DFT results

We ran AM05 on rock-salt SnSe (Fm-3m) (+0.75% biaxial strain in the (111) plane) and found that its average volume per atom is 27.2 Å³ per atom. In the lab, unstrained SnSe (Fm-3m) shows a volume of 27.27 Å³/atom (diffraction).
When monoclinic C24H12 (No. 14) (at 2 GPa) is calculated with r²SCAN+D3(BJ), the average volume per atom is 8.5 Å³ per atom. Measurements on C24H12 (P21/c) at ambient pressure find a volume of 9.92 Å³/atom (diffraction).
When D022 TiAl3 is calculated with HSEsol, the average volume per atom is 15.4 Å³ per atom.
When orthorhombic BaNb2O6 (No. 51) (+2.4% biaxial strain in the (001) plane) is calculated with PET-OMat-S (machine-learned potential), the average volume per atom is 15.2 Å³ per atom. Experimentally, unstrained BaNb2O6 (P21/c) has a volume of 13.86 Å³/atom (diffraction).
We ran BEEF-vdW on trigonal ordered Hf0.75Ti0.25P (No. 156) and found that its average volume per atom is 17.4 Å³ per atom.
When tetragonal V2CrMo3Mn6 (No. 107) (at 6 GPa) is calculated with GGA-PBEsol, the average volume per atom is 11.8 Å³ per atom.
We ran BEEF-vdW on MoPt2-type VNi2 and found that its average volume per atom is 11.6 Å³ per atom. Experiment gives it a volume of 11.57 Å³/atom (diffraction).
We ran MACE-MPA-0+D3(BJ) (machine-learned potential) on monoclinic ordered Hf0.5Zr0.5Se1.75Te0.25 (No. 6) and found that its average volume per atom is 25.0 Å³ per atom.
When monoclinic Li2MgY3S6 (No. 12) is calculated with GGA-PBEsol, the average volume per atom is 19.2 Å³ per atom.
We ran GGA-PBEsol on CaLaIrPt (Amm2) and found that its average volume per atom is 22.7 Å³ per atom.
When tetragonal BaCuTeF (No. 129) is calculated with GGA-PBEsol, the average volume per atom is 22.0 Å³ per atom.
We ran rev-vdW-DF2 on monoclinic ordered GeSSe0.5Te0.5 (No. 6) (+0.5% biaxial strain in the (100) plane) and found that its average volume per atom is 23.0 Å³ per atom.